Relaxed structures from a DFT study of vanadium (V, which isn't a vacancy) on Zr's site in ZrO2 (P21/c)

They can include metastable forms and reference structures, such as a clean host or a free molecule. Learned potentials proposed many of the starting structures, and made any amorphous part.

A periodic cell (O48VZr23, charge -3, net moment 2 μB), relaxed in DD-RSH-CAM with forces of up to 0.12 eV/Å left:
72
Lattice="6.0144 -5.2253 -5.2696 6.0144 5.2253 -5.2696 3.4302 0 10.5104" pbc="T T T"
O 8.511 0.873 -7.104
Zr 10.271 -0.207 -6.824
Zr 7.324 2.413 -6.359
Zr 7.316 -2.869 -6.325
O 9.088 -1.736 -6.087
O 10.941 1.24 -5.386
O 6.359 -1.26 -5.224
O 6.196 3.927 -5.198
O 11.39 -1.278 -5.137
O 8.088 -3.488 -4.504
O 8.086 1.716 -4.486
Zr 9.741 -2.419 -4.209
Zr 9.807 2.831 -4.161
Zr 6.869 0.203 -3.758
Zr 12.056 0.212 -3.749
O 8.616 -0.897 -3.426
O 5.334 1.33 -2.781
O 10.494 1.339 -2.767
O 5.292 -3.864 -2.698
O 5.828 -1.334 -2.493
O 10.931 -1.342 -2.503
O 5.761 3.825 -2.483
O 2.528 0.882 -1.861
O 7.671 0.904 -1.861
O 12.812 0.894 -1.877
O 7.735 -4.299 -1.772
Zr 4.215 -0.242 -1.55
Zr 9.37 -0.226 -1.55
Zr 14.566 -0.2 -1.535
Zr 6.472 -2.874 -1.144
Zr 6.462 2.381 -1.118
O 3.046 -1.745 -0.797
O 8.186 -1.701 -0.794
O 8.18 3.502 -0.79
O 4.932 1.251 -0.15
O 10.055 1.27 -0.151
O 5.354 -1.282 0.131
O 10.511 -1.259 0.113
O 7.239 -3.509 0.793
O 7.25 1.703 0.777
O 12.366 1.732 0.777
Zr 8.96 -2.396 1.079
Zr 8.951 2.845 1.08
Zr 6.051 0.209 1.515
Zr 11.211 0.236 1.516
V 0.96 0.122 1.719
O 7.762 -0.902 1.827
O 12.917 -0.88 1.803
O 7.746 4.314 1.827
O 2.708 -0.95 1.871
O 9.655 -3.9 2.428
O 4.513 1.332 2.473
O 9.635 1.354 2.479
O 10.067 -1.352 2.713
O 10.083 3.884 2.723
O 5.005 -1.352 2.772
O 6.829 0.909 3.396
Zr 3.365 -0.231 3.707
Zr 8.54 -0.237 3.727
Zr 5.633 2.393 4.137
Zr 5.642 -2.839 4.166
O 7.332 -1.698 4.459
O 7.295 3.542 4.459
O 9.073 -3.876 4.962
O 4.09 1.284 5.097
O 9.206 1.276 5.097
O 4.487 -1.265 5.373
O 6.407 1.731 6.019
Zr 8.172 -2.406 6.323
Zr 8.122 2.878 6.332
Zr 5.233 0.223 6.773
O 6.887 -0.897 7.108
